First-principles data

Within r²SCAN, Fe4ZnB4 (Pmmn) is found to have a mean atomic volume of 9 Å^3/atom. K₂TeI₂Cl₄ (I4/m) was studied in r²SCAN+rVV10, where its mean atomic volume equals 33 Å^3/atom. Ba₂CuHg (R3m) was studied in r²SCAN, where its mean atomic volume equals 41 Å^3/atom. Within vdW-DF-cx, delafossite copper indium oxide (R-3m) is found to have a mean atomic volume of 14 Å^3/atom. As measured, it has a volume of 13.60 Å³/atom (diffraction).